First-principles data

With r²SCAN, we obtain for a (001) slab of Y3GeSe2 (#71) a work function of 2.5 eV.

Calculations on chloroform (CHCl3) (#62) with diffusion Monte Carlo on cohesion (with LDA's fixed nodes) yield a cohesive energy by diffusion Monte Carlo of 3.07 eV per atom.

Calculations on Ir8Fe3 (#12) with r²SCAN+rVV10 yield a shear modulus of 170 GPa and a Young's modulus of 431 GPa.

Calculations on Mn2LiN3 (#36) with r²SCAN yield a bulk modulus of 105 GPa.

With r²SCAN, we obtain for NbGa4O8 (#12) a density of 5.56 g/cm³, an energy above competing phases of 32 meV/atom and a cohesive energy of 5.34 eV/atom.

With r²SCAN+U, we obtain for scheelite-type strontium chromate a volume of 14 Å³ per atom. In experiments on SrCrO4 (P21/c), the volume is 14.26 Å³/atom (diffraction).

With rev-vdW-DF2, we obtain for Bi2YLi3 (#164) a formation energy of -0.7 eV per atom.

With r²SCAN, we obtain for Ti5Te4 (I4/m) a bulk modulus of 41 GPa.

With r²SCAN+DMFT at 600 K, paramagnetic, we obtain for OsNiO4 (#65) (double counting: following, bands: r2scan, kelvin: 600) a paramagnet's gap by DMFT of 0.0 eV, a lasting local moment by DMFT of 1.45 μB and an instantaneous local moment by DMFT of 1.699 μB.

Calculations on Li5PS (#194) with derived from r²SCAN and from AFQMC on cohesion (with the RPA's size correction) yield a cohesive energy by AFQMC per volume of 0.2098 eV/Å³.

With the RPA on the volume (on r²SCAN's orbitals), we obtain for CuSrLi3N2 (#74) a volume by the RPA of 13.84 Å³ per atom.

With r²SCAN, we obtain for kagome-staircase nickel orthovanadate (remark: the magnetic order is undecided) a net magnetic moment of 0.2 μB per atom.

With r²SCAN, we obtain for 4H-barium ruthenate a volume of 14 Å³ per atom. In the lab, BaRuO3 (R-3m) shows a volume of 13.78 Å³/atom (diffraction).

Calculations on Al3Mn (#2) with r²SCAN yield a volume of 15 Å³ per atom.

With derived from G0W0 from HSE06, we obtain for ZnMg2S3 (#36) a widening of HSE06's gap by G0W0 of 0.94 eV.

With r²SCAN, we obtain for Nb5S4 (#87) a formation energy of -1.0 eV per atom.

Calculations on CuInSiTe4 (I-4) with HSE yield a calculated least direct gap of 1.90 eV and a calculated band gap with spin-orbit coupling of 1.49 eV.

With r²SCAN+rVV10, we obtain for Cd2PbCl6 (#162) a formation energy of -1.4 eV per atom.

Calculations on potassium aluminum hydride (KAlH4) (#123) with r²SCAN yield a volume of 12 Å³ per atom. Experimentally, KAlH4 (I41/a) has a volume of 15.62 Å³/atom (diffraction).

Calculations on OsEu2H6 (#225) with HSE yield a calculated least direct gap of 2.12 eV.

With a learned potential, quasi-harmonic to first order, on a structure that the potential relaxed and DFT didn't, we obtain for ZnCdSi2P4 (#82) a mean linear thermal expansion at 300 K by a learned potential of 4.4 10⁻⁶/K, a mean linear thermal expansion from 300 to 1000 K by a learned potential of 5.3 10⁻⁶/K, a mean Grüneisen parameter at 300 K by a learned potential of 0.68, a thermal pressure coefficient at 300 K by a learned potential of 1.18 MPa/K, a thermal expansion along a at 300 K by a learned potential of 6.1 10⁻⁶/K and a thermal expansion along b at 300 K by a learned potential of 6.1 10⁻⁶/K.

With r²SCAN, we obtain for a (331) slab of full-Heusler BiAuSr2 a surface energy of 0.5 J/m².

With r²SCAN, we obtain for VNb5 (#12) a net magnetic moment of 0.0 μB per atom.

Calculations on Bi8Se3 (#166) with r²SCAN+rVV10 yield a net magnetic moment of 0.0 μB per atom.